{"formula": "SnSSe", "sg": "Cm, monoclinic", "case": "2D form, 1L", "xc": "DFT-HSE06", "calculated band gap [eV]": 1.6, "expt.": "SnSSe (alloy, P-3m1): band gap 1.59 eV (nanostructure, diffuse reflectance)"}
{"formula": "thorium chromium silicide (ThCr2Si2)", "sg": "I4/mmm, tetragonal", "case": "Hf at the Th position, 1 out of 5", "xc": "DFT-PBEsol", "substitution energy [eV]": 0.8}
{"formula": "intermetallic Mg2Zn", "sg": "C2/c, monoclinic", "xc": "WC", "density of states within about 0.2 eV of the Fermi level [states/eV per atom]": 0.312}
{"formula": "Si5CGe4", "sg": "Imm2, orthorhombic", "xc": "DFT-PBEsol", "lattice constant a [Å]": 3.732, "lattice constant b [Å]": 18.83, "lattice constant c [Å]": 5.266, "density [g/cm³]": 3.975, "mean distance to the nearest neighbour [Å]": 2.201, "shortest distance between two atoms [Å]": 1.910}
{"formula": "GaAlO3", "sg": "R-3", "case": "(11-20) surface, 4.9 Å film", "xc": "DFT-PBEsol", "surface energy [J/m²]": 1.7}
{"formula": "Sr5Al9", "sg": "R-3m", "case": "neutral Al vacancy (3-fold site), 28-atom cell", "xc": "DFT-PBE", "mean outward shift of the defect site's first shell of neighbours [Å]": -0.059, "largest shift of a host atom [Å]": 0.156}
{"formula": "(001) intermetallic Ru3Rh surface", "sg": "Cmcm, orthorhombic", "case": "film thickness 6.5 Å", "xc": "DFT-PBE", "work function [eV]": 5.1}
{"formula": "YInAlGaO6", "sg": "R3", "xc": "DFT-r2SCAN", "mean electron mass [electron masses]": 0.36}
{"formula": "(11-20) WC-type TaN surface", "case": "film thickness 10.2 Å", "xc": "PW91", "work function [eV]": 4.0, "expt.": "TaN (phase not stated): work function 4.3 eV (film, approximate, gate metal)"}
{"formula": "Pd2GeSi", "sg": "Pmn21", "case": "(100) surface, 7.0 Å film", "xc": "MACE-MPA-0 (machine-learned potential)", "surface energy [J/m²]": 1.2}
{"formula": "Mg4H2O5", "sg": "P-3m1, trigonal", "case": "2D form, 2-layer", "xc": "PBE+D3(BJ)", "remark": "doubtful", "electron affinity [eV]": 1.0}
{"formula": "HfS2", "case": "sheet", "xc": "DFT-HSE06", "electron affinity [eV]": 4.9}
{"formula": "SiO2", "sg": "P-1, triclinic", "case": "neutral native O interstitial, 36-atom host supercell, O-rich regime", "xc": "DFT (LDA)", "remark": "doubtful: it includes the strain energy of another functional's geometry", "defect formation energy [eV]": 1.6}
{"formula": "MoSnSSe3", "sg": "Cm, monoclinic", "case": "2D form, 1L", "xc": "PBE+D3(BJ)", "work function [eV]": 5.3}
{"formula": "D022 Pd3Nb", "case": "neutral Nb-on-Pd antisite defect (site 2 of 2), simulation box of 36 atoms", "xc": "DFT-PBEsol", "density of states within about 0.4 eV of the Fermi level [states/eV per atom]": 0.632}
{"formula": "intermetallic RhAl2", "sg": "P4/mmm, tetragonal", "case": "neutral interstitial N, simulation box of 24 atoms", "xc": "DFT-r2SCAN", "largest shift of a host atom [Å]": 0.251}
{"formula": "NiTiGeSi", "sg": "Pmn2_1, orthorhombic", "xc": "DFT-r2SCAN", "density of states within about 0.2 eV of the Fermi level [states/eV per atom]": 0.285}
{"formula": "hafnium zirconium selenide (Hf2ZrSe6)", "sg": "P-3m1, trigonal", "case": "neutral Zr vacancy defect, simulation box of 36 atoms", "xc": "PBE+D3(BJ)", "remark": "doubtful: the moment doesn't fit the electron count, so bands are partly filled on this k-mesh", "net spin moment of the cell [μB]": 0.666, "largest spin moment on one atom [μB]": 0.059}
{"formula": "(0001) epsilon-Lu2S3 surface", "case": "film thickness 6.0 Å", "xc": "HSE06@PBE", "electron affinity [eV]": 2.6}
{"formula": "layered LiTiO2", "sg": "R-3m", "case": "(11-20) surface, 5.8 Å film", "xc": "DFT-PBEsol", "mean distance to the nearest neighbour [Å]": 1.928, "distance between the film's outermost nuclei [Å]": 4.298, "shortest distance between two atoms [Å]": 1.897}
{"formula": "In2SeS", "sg": "P63mc", "case": "sheet, 1 layer", "xc": "PBE+D3(BJ)", "energy of formation [eV per atom]": -0.5}
{"formula": "AuGa", "sg": "Pnma", "case": "(001) surface, 6.3 Å film", "xc": "DFT-PBE", "calculated band gap [eV]": 0.0, "expt.": "bulk AuGa (Pnma): band gap 0 eV (a metal, no gap)"}
{"formula": "AuCuSn8", "sg": "C222", "case": "(010) surface, 6.1 Å film", "xc": "DFT-PBE", "mean distance to the nearest neighbour [Å]": 2.768, "distance between the film's outermost nuclei [Å]": 2.752, "shortest distance between two atoms [Å]": 2.748}
{"formula": "Al3Ag", "sg": "Pm-3m", "case": "(111) surface, 7.0 Å film", "xc": "PBE+D3", "remark": "doubtful: it includes the strain energy of another functional's geometry", "surface energy [J/m²]": 0.9}